Simulation summary

With PBEsol, we obtain for WMo$_2$ (space group Fmmm) a D(E) averaged from about 0.2 eV below to about 0.2 eV above E$_F$ of 0.569 states/eV per atom and a mean magnitude of the group velocity on the Fermi surface of 7.399 10⁵ m/s.
Calculations on a CuNi$_3$(1 1 1) slab (space group Pm$\bar{3}$m) (6.0 Å thick film) with r2SCAN yield an E$_{vac}$ − E$_F$ of 4.97 eV.
Calculations on a sheet of BiSb$_5$Se$_3$Te$_6$ (space group Cm) (2-layer slab) with LDA yield a calculated bandgap of 0.36 eV.
With LDA, we obtain for ordered In$_{0.5}$Ga$_{0.5}$Se (space group R3m) a lowest q = 0 optical phonon frequency ν$_{opt}$ (minus sign if imaginary) of 46.22 cm⁻¹.
Calculations on V$_2$RuIrO$_8$ (space group P2/m) with PET-OMat-S (machine-learned potential) (remark: doubtful: it relaxed to a cell whose proportions differ from the given one's by over 8%) yield an atomic volume of 10.6 A^3/atom.
Calculations on a lead-for-gallium substitution in ordered In$_{0.5}$Ga$_{0.5}$N (space group I$\bar{4}$2d) (substitution level 1/8) with r2SCAN yield a cell length a of 4.827 Å, a c-axis lattice parameter of 9.510 Å, a mean distance between the dopant and its 4 nearest neighbours of 2.214 Å and a relative variation of the volume per atom of 3.193 %.
In experiments on PbS (Fm-3m), the ionisation energy is 5 eV (photoemission threshold). With PBE, we obtain for a lead sulfide(10$\bar{1}$0) slab (space group P6$_3$mc) (7.1 Å thick film) a valence band maximum below the vacuum level of 5.04 eV.
With PBE, we obtain for a sheet of Pb4TeSe3 an E$_{vac}$ − E$_{CBM}$ of 3.44 eV.
With LDA, we obtain for the (11-20) surface of Al2CO (space group P-6m2) (8.6 Å film) a valence band maximum below the vacuum level of 5.35 eV.
Calculations on a silicon-for-indium substitution in InBP$_2$ (space group P3m1) (with 11.1% silicon) with PBE (remark: doubtful) yield a D(E) averaged from about 0.4 eV below to about 0.4 eV above E$_F$ of 0.154 states/eV per atom.
With PBE0@PBE, we obtain for a Ga$_2$AlAs$_3$(0 1 0) slab (space group Imm2) (12.2 Å thick film) an E$_{vac}$ − E$_{CBM}$ of 3.55 eV.
Calculations on a W$_2$CoB$_2$(1 0 0) slab (space group Immm) (4.7 Å thick film) with RPBE (remark: doubtful: it includes the strain energy of another functional's geometry) yield a surface energy γ of 4.05 J m⁻².
Calculations on an AgGaNBr(11$\bar{2}$0) slab (space group R3m) (8.3 Å thick film) with PET-OMat-S (machine-learned potential) yield a surface energy γ of 0.18 J m⁻².
With PET-OMat-S (machine-learned potential), we obtain for PdNi (space group Pmmn) a shear modulus (VRH average) of 55.12 GPa, an E$_{Hill}$ of 149.9 GPa, a Poisson's ratio (Hill) of 0.360, a speed of sound (longitudinal, polycrystalline) of 4.925 km/s, a v$_t$ (polycrystal) of 2.304 km/s and a Debye temperature from elastic constants of 326.7 K.
Calculations on I substituting for Te (next to 3 W) in WMoTe4 (space group P-6m2) (1 in 16) with vdW-DF-cx yield a calculated max. energy gap near E$_F$ of 0.545 eV and a calculated E$_{LUMO}$ − E$_{HOMO}$ of 0.000 eV.
In experiments on OsAs2 (Pnnm), a = 5.406, b = 6.175, c = 2.994 Å (298 K, diffraction, on the paper's own axes). With PBEsol, we obtain for omeiite (OsAs$_2$) (+0.5% biaxial strain in the (010) plane) a cell length a of 5.455 Å, a unit-cell parameter b of 6.182 Å and a c-axis lattice parameter of 3.025 Å.